First-principles data

* Nb2TiWO8 in Cm: DFT-r2SCAN volume 13.0 Å³ per atom
* Mo2N in I41/amd, +3% biaxial strain in the (001) plane: DFT-PBE volume 12.5 Å³ per atom; vs experiment: unstrained Mo2N (I41/amd): volume 11.76 Å³/atom (diffraction)
* ordered Hf₀.₂₅Ti₀.₇₅O₂ in #10, biaxially strained by -0.5% in the (001) plane: DFT-PBE volume 11.1 Å³ per atom
* WGeSi in Pm, -1% biaxial strain in the (001) plane: PET-OMAD-S (machine-learned potential) volume 13.9 Å³ per atom
* AlCoCu in #6, at 7.5 gigapascals: DFT-PBE volume 11.8 Å³ per atom
* ordered Si₀.₅Sn₀.₅ in #8: GFN1-xTB (tight binding) volume 26.8 Å³ per atom
* SSe₂Sn₅Te₂ in #44, biaxially strained by +1% in the (100) plane: DFT-PBEsol volume 28.0 Å³ per atom
* Al3B5N8 in P3m1, at 1 GPa: PBE+D3(BJ) volume 9.5 Å³ per atom
* B4Al4NP7 in Cm: PBE+D3(BJ) volume 14.4 Å³ per atom
* MgZn2O3 in P63mc: SevenNet-0+D3(BJ) (machine-learned potential) volume 12.1 Å³ per atom
* CGe₂Si in #160: MACE-MPA-0 (machine-learned potential) volume 16.0 Å³ per atom
* ordered InP₀.₅Sb₀.₅ in #115: DFT-PBE volume 31.2 Å³ per atom